TASK predicts that Pt substituting for Pd in MoSi2-type Ti2Pd [I4/mmm] (11.1% Pt) has a near-Fermi-level density of states (DOS, window half-width ≈ 0.4 eV) of 0.601 states/eV per atom.
PET-OMAD-S (machine-learned potential) predicts that HfTi4C2N3 [C2/m] has an E_f of -1.59 eV/atom.
PBEsol predicts that neutral Si(Mn) (next to 9 Mn and 3 Si) in Mn5Si [No. 189] (36-atom cell, Mn-rich) has a formation energy of 1.66 eV.
EV93 predicts that ScBiSb2S6 [No. 8] has an electron effective mass of 0.69 m_0.
r²SCAN gives the KAuBr3 (100) surface [No. 12] (21.5 Å film) a surface energy σ of 0.16 J/m².
PBEsol predicts that Mo(Ni) in 2H-BaNiO3 [No. 194] (1 in 6) has a substitutional energy of -3.89 eV.
HISS gives the MgLa2Y (100) surface [No. 119] (4.9 Å film) a near-Fermi-level density of states (DOS, window half-width ≈ 0.2 eV) of 1.038 states/eV per atom.
HSE06 predicts that the In3Al2P5 (100) surface [No. 5] (9.0 Å film) has a calculated electronic band gap of 0.64 eV. In experiments on In3Al2P5 (alloy, P63mc), the band gap is 2.23 eV (nanostructure, 300 K, photoluminescence).
r2SCAN+D3(BJ) predicts that Te(As) (site 6 of 6) in GaAl3B2As6 [No. 156] (1 in 18) (remark: doubtful) has a substitutional energy of 1.77 eV.
r²SCAN predicts that SbAlTe3 [No. 2] has a lattice parameter along the a axis of 4.080 Å, a lattice parameter b of 8.227 Å and a unit-cell parameter c of 11.02 Å.
r2SCAN+D3(BJ)-ATM+SOC predicts that Al(Si) in LaIrSiN [No. 129] (1 in 8) has a near-Fermi-level density of states (DOS, window half-width ≈ 0.4 eV) of 0.328 states/eV per atom.
PBEsol gives the LaYAl2 (110) surface [No. 123] (20.6 Å film) a work function of 3.07 eV.
PBEsol+U predicts that Cu substituting for Zn in Zn2SiO5 [Cm] (1 in 8) has a calculated E_LUMO − E_HOMO of 0.497 eV.
BEEF-vdW predicts that Bi4P4TeS3 [No. 6] (remark: doubtful: it includes the strain energy of another functional's geometry) has an energy of mixing ΔE_mix (reference states: BiPTe and BiPS, both in space group Pnma) of 21.11 meV per atom.
HSE06 gives RbScHgBr6 [No. 149] an atomic volume of 37.6 Å^3/atom.
vdW-DF-C09 predicts that the IrIn3 (110) surface [No. 62] (5.5 Å film) has a near-Fermi-level density of states (DOS, window half-width ≈ 0.2 eV) of 0.443 states/eV per atom.
PBEsol gives the (110) surface of VCo8 [I4/mmm] (5.2 Å film) (remark: doubtful) an avg. NN distance r_NN of 2.402 Å, a slab thickness d between the centres of the outermost atoms of 3.416 Å and a minimum interatomic distance of 2.382 Å.
LDA predicts that Rh(Mg) in gamma-Mg2SiO4 (1 in 8) (remark: doubtful: it includes the strain energy of another functional's geometry) has a substitutional energy of 6.26 eV.
mBEEF gives neutral N(i) in Ca6FeN5 [No. 193] (24-atom cell) a near-Fermi-level density of states (DOS, window half-width ≈ 0.4 eV) of 0.203 states/eV per atom, a spin polarization near E_F of 71.18 %, a total spin magnetic moment of the cell of 5 μ_B and a maximum spin magnetic moment on a single atom of 2.064 μ_B.
AM05 predicts that neutral V(P) in oxide argyrodite Li6PO5Br (52-atom cell) has a total spin magnetic moment of the cell of 5.001 μ_B and a maximum spin magnetic moment on a single atom of 0.990 μ_B.
PBEsol predicts that the Pt7Au2 (0001) surface [No. 162] (20.6 Å film) has a work function of 5.85 eV.
vdW-DF2 predicts that GaAl3P3Bi [R3m] has a B_0 of 56 GPa.
BEEF-vdW gives the NbPtSi (010) surface [No. 62] (3.8 Å film) a near-Fermi-level density of states (DOS, window half-width ≈ 0.2 eV) of 0.744 states/eV per atom.
r²SCAN predicts that neutral V(Al) in ScInAl [No. 187] (36-atom cell) (remark: doubtful) has an average nearest-neighbor outward relaxation at the defect site of -0.278 Å.
HSE06 predicts that neutral V(O) (site 3 of 4) in Zn2GeO4 [No. 148] (42-atom cell, from the pure elements) has a formation energy of 3.98 eV.
PET-OMat-S (machine-learned potential) gives the (100) surface of Ni2AuIn2 [P4/mbm] (10.3 Å film) a surface energy σ of 1.26 J/m².
MS0 predicts that Y2Au3Al4Sn [P-4m2] has a near-Fermi-level density of states (DOS, window half-width ≈ 0.4 eV) of 0.299 states/eV per atom.
AM05 predicts that NaLuRhSb [No. 44] has a calculated electronic band gap of 0.00 eV.
r²SCAN gives Pb(Ru) (site 2 of 2) in 9R-BaRuO3 [No. 166] (1 in 6) a near-Fermi-level density of states (DOS, window half-width ≈ 0.4 eV) of 0.626 states/eV per atom.
r²SCAN predicts that neutral V(Co) in Ac2CoCuO6 [No. 12] (40-atom cell, from the pure elements) has a formation energy of 4.54 eV.
HSE06 predicts that Mn(Ni) in Ni2Zr2Ge3 [No. 11] (1 in 8) has a near-Fermi-level density of states (DOS, window half-width ≈ 0.4 eV) of 0.303 states/eV per atom.
r²SCAN gives Cu(Zn) in FeZnO3 [No. 148] (1 in 8) (remark: doubtful: the cells may be in different spin or electronic states, so their differences needn't come from the stated change) a lattice parameter along the a axis of 5.006 Å, a unit-cell parameter c of 13.68 Å and a relative change in volume per atom of -0.452 %.